Computed values

We ran GGA-PBEsol on gamma-CuBr in F-43m (remark: without LO-TO splitting) and found that its highest-frequency Γ mode without LO–TO splitting is 148 1/cm. When CuBr (F-43m) is measured, the highest zone-centre phonon is 135 cm⁻¹ (77 K, inelastic neutron scattering).
When ordered In0.5Al0.5Sb in I-42d ((001) biaxial strain, ε = +1%) is calculated with PET-MAD-S 1.6+D3(BJ) (machine-learned potential) (remark: without LO-TO splitting), the highest-frequency Γ mode without LO–TO splitting is 310 1/cm.
We ran MACE-MPA-0 (machine-learned potential) on FeB-type titanium monosilicide (remark: without LO-TO splitting) and found that its highest-frequency Γ mode without LO–TO splitting is 402 1/cm.
When a sheet of MoS2 (-0.8% uniaxial strain in its plane, at right angles to a shortest lattice vector) is calculated with SevenNet-l3i5 (machine-learned potential) (remark: without LO-TO splitting), the highest-frequency Γ mode without LO–TO splitting is 469 1/cm.
We ran SevenNet-l3i5 (machine-learned potential) on GaCu2Zn intermetallic in P4/mmm (constrained to the NiCu2Zn lattice) (remark: without LO-TO splitting) and found that its highest-frequency Γ mode without LO–TO splitting is 262 1/cm.
We ran Stillinger-Weber (force field) on ordered Hg0.5Zn0.5S0.5Se0.5 in R3m ((0001) biaxial strain, ε = +1%) (remark: without LO-TO splitting) and found that its highest-frequency Γ mode without LO–TO splitting is 419 1/cm.
We ran GGA-PBE on magnesium sulphide in P63mc (remark: without LO-TO splitting) and found that its highest-frequency Γ mode without LO–TO splitting is 405 1/cm. As measured, MgS (Fm-3m) has a highest zone-centre phonon of 240 cm⁻¹ (infrared spectroscopy).
When Ba2SbNbO6 in Amm2 is calculated with MACE-MPA-0 (machine-learned potential) (remark: doubtful: it relaxed to a cell whose proportions differ from the given one's by over 8%; without LO-TO splitting), the highest-frequency Γ mode without LO–TO splitting is 646 1/cm.
When Sb2Se2Te in R-3m ((0001) biaxial strain, ε = +1%) is calculated with LDA (remark: without LO-TO splitting), the highest-frequency Γ mode without LO–TO splitting is 187 1/cm.
When Al4PAs3 in R3m is calculated with PET-MAD-S 1.6 (machine-learned potential) (remark: without LO-TO splitting), the highest-frequency Γ mode without LO–TO splitting is 440 1/cm.
When half-Heusler yttrium platinum antimonide ((001) biaxial strain, ε = -2%) is calculated with PET-OMat-S (machine-learned potential) (remark: without LO-TO splitting), the highest-frequency Γ mode without LO–TO splitting is 188 1/cm.
When Co3ZnN in Pm-3m is calculated with PET-OMat-S (machine-learned potential) (remark: without LO-TO splitting), the highest-frequency Γ mode without LO–TO splitting is 584 1/cm.